DFT results

Calculations on SnPbCs2I6 in P4/m with LDA yield a cell length a of 8.397 angstrom, a lattice parameter c of 6.253 angstrom, a density ρ of 5.097 g/cm^3, an average nearest-neighbour interatomic distance of 3.221 angstrom, a minimum first-shell coordination distance d_min of I of 3.054 angstrom and a distance from iodine to the furthest atom in its first coordination sphere of 3.126 angstrom.

With PBEsol, we obtain for AlB5N4P2 in Cm a cell length a of 13.77 angstrom, a unit-cell parameter b of 2.801 angstrom, a lattice parameter c of 8.971 angstrom, a density ρ of 2.467 g/cm^3, an average nearest-neighbour interatomic distance of 1.524 angstrom and a conventional unit cell angle β of 129.3 °.

Calculations on GaAlPSb in R3m with PBEsol yield a cell length a of 4.087 angstrom, a lattice parameter c of 20.13 angstrom, a density ρ of 4.266 g/cm^3, an average nearest-neighbour interatomic distance of 2.437 angstrom, a minimum first-shell coordination distance d_min of P of 2.363 angstrom and a distance from phosphorus to the furthest atom in its first coordination sphere of 2.454 angstrom.

Calculations on MgLaRbO3 in Imm2 (at a pressure of 2 GPa) with PBEsol yield a cell length a of 3.562 angstrom, a unit-cell parameter b of 4.062 angstrom, a lattice parameter c of 12.82 angstrom, a density ρ of 5.314 g/cm^3, an average nearest-neighbour interatomic distance of 2.171 angstrom and an average distance from the Mg site to its 4 nearest neighbors of 2.048 angstrom.

With r²SCAN, we obtain for AlTiBi2O6 in P4/mmm (at a pressure of 1.5 GPa) a cell length a of 3.856 angstrom, a lattice parameter c of 7.683 angstrom, a density ρ of 8.560 g/cm^3, an average nearest-neighbour interatomic distance of 2.051 angstrom, a minimum first-shell coordination distance d_min of Al of 1.865 angstrom and a distance from aluminum to the furthest atom in its first coordination sphere of 1.928 angstrom.

With LDA, we obtain for Nb2TaSrO6 in Amm2 a cell length a of 2.896 angstrom, a unit-cell parameter b of 11.64 angstrom, a lattice parameter c of 7.294 angstrom, a density ρ of 7.435 g/cm^3, an average nearest-neighbour interatomic distance of 2.029 angstrom and a minimum first-shell coordination distance d_min of Nb of 1.916 angstrom.

Calculations on silver orthoborate in R-3c (+1.5% (0001) biaxial strain) with PBE yield a cell length a of 9.973 angstrom, a lattice parameter c of 13.93 angstrom, a density ρ of 6.351 g/cm^3, an average nearest-neighbour interatomic distance of 1.717 angstrom, a minimum first-shell coordination distance d_min of Ag of 2.154 angstrom and a distance from silver to the furthest atom in its first coordination sphere of 2.154 angstrom. Experiment gives unstrained Ag3BO3 (R-3c) a = 9.878, c = 13.512 Å (diffraction).

Calculations on AlCuTi2 in Pmmm with r²SCAN yield a cell length a of 2.910 angstrom, a unit-cell parameter b of 3.890 angstrom, a lattice parameter c of 5.310 angstrom, a density ρ of 5.145 g/cm^3 and an average nearest-neighbour interatomic distance of 2.625 angstrom.